At the r²SCAN+rVV10 level, Zr3GeO8 (space group No. 121) shows a crystal density of 6.01 g/cm^3, a signed distance to the hull of all other phases (positive above) of 0 meV atom⁻¹ and an energy of cohesion of 7.07 eV atom⁻¹.

According to r²SCAN+rVV10, the (010) InNd2Te surface (space group No. 63) has a WF of 3.50 eV.

At the r²SCAN+rVV10 level, Ag2HgGeS4 (space group Pc) shows a ΔEf of -0.29 eV atom⁻¹.

At the PBEsol level, an isolated N solute atom in Nb2C (space group No. 164) shows a C-site substitutional solution enthalpy of N of -3.02 eV, a C-site substitutional solution enthalpy of N at solute saturation of 0.19 eV and a relaxation volume of N on the C site of -0.6 Å³.

According to r2SCAN, PdCd8Zn7Si16P32 (space group I-4) has a shear modulus of 48 GPa and a tensile modulus of 121 GPa.

At the r²SCAN+U, scaled to measurement level, CdMgSeS (space group No. 29) (ion: Mn2+, site: Cd) shows an Eem(Mn²⁺) from r²SCAN+U of 2.293 eV.

At the r2SCAN level, NbSiO4 (space group I41/a) shows a magnetic moment per atom of 0.00 Bohr magnetons per atom.

At the r2SCAN level, the (11-20) IrSr4O6 surface (space group No. 167) shows an anion-site hydrogen adsorption energy ΔE_ads of -0.83 eV.

According to r2SCAN, K3InP2 (space group Ibam) has an atomic volume of 31.5 Å3/atom.

At the r2SCAN level, the (001) Ag2Mg2Li surface (space group No. 63) shows an E_surf of 0.88 J/m².

At the r2SCAN level, SrSi2O5 (space group No. 64) shows a signed distance to the hull of all other phases (positive above) of 117 meV atom⁻¹.

According to r2SCAN, K3SbSeS3 (space group No. 161) has a ΔEf of -1.06 eV atom⁻¹.

According to PBEsol, V5C2 (space group No. 15) has a crystal density of 6.37 g/cm^3, a signed distance to the hull of all other phases (positive above) of 24 meV atom⁻¹ and a D(EF) of 0.54 per eV per atom.

At the r2SCAN level, orthorhombic InLaO3 shows a crystal density of 7.12 g/cm^3, a signed distance to the hull of all other phases (positive above) of -31 meV atom⁻¹ and an energy of cohesion of 5.77 eV atom⁻¹.

According to r²SCAN+rVV10, the (001) SiAs2Se4 surface (space group No. 8) has an E_surf of 0.17 J/m².

According to r²SCAN+rVV10, Mg8Cd16Zn7CrSe32 (space group C2) has a bulk elastic modulus of 55 GPa.

At the r2SCAN level, RhPrSi2 (space group No. 63) shows a crystal density of 6.60 g/cm^3, a signed distance to the hull of all other phases (positive above) of 1 meV atom⁻¹ and a D(EF) of 0.43 per eV per atom.

At the r2SCAN level, NaCuO (space group I4/mmm) shows a crystal density of 3.82 g/cm^3, a signed distance to the hull of all other phases (positive above) of -50 meV atom⁻¹ and an energy of cohesion of 3.71 eV atom⁻¹.

According to HSE06, Zn2Na2O3 (space group No. 96) has a calculated direct band gap of 2.94 eV.

According to HSE06, a neutral O monovacancy (V_O) in Ga2GeO5 (space group No. 58) (O-rich) has a formation energy of 3.47 eV.

According to r²SCAN+rVV10, Sn7CrZn8Ag16Te8S24 (space group No. 8) has an atomic volume of 24.1 Å3/atom.

At the r2SCAN level, LaIn3 (space group Pm-3m) shows a lowest E_f (antisite pair) of 2.69 eV.

According to r2SCAN, MoGe2 (space group P6222) has an atomic volume of 15.0 Å3/atom. In experiments on MoGe2 (Pnma), the volume is 15.65 Å³/atom (diffraction).

At the the study of adsorption in BEEF-vdW (on RPBE's structures) level, the (0001) CuNa6Ge2 surface (space group No. 166) shows a BEEF-vdW uncertainty in the adsorption energy of OH of 0.40 eV, a BEEF-vdW uncertainty in the adsorption energy of OOH of 0.56 eV and a BEEF-vdW ensemble standard deviation of E_ads(OH) − E_ads(OOH) of 0.22 eV.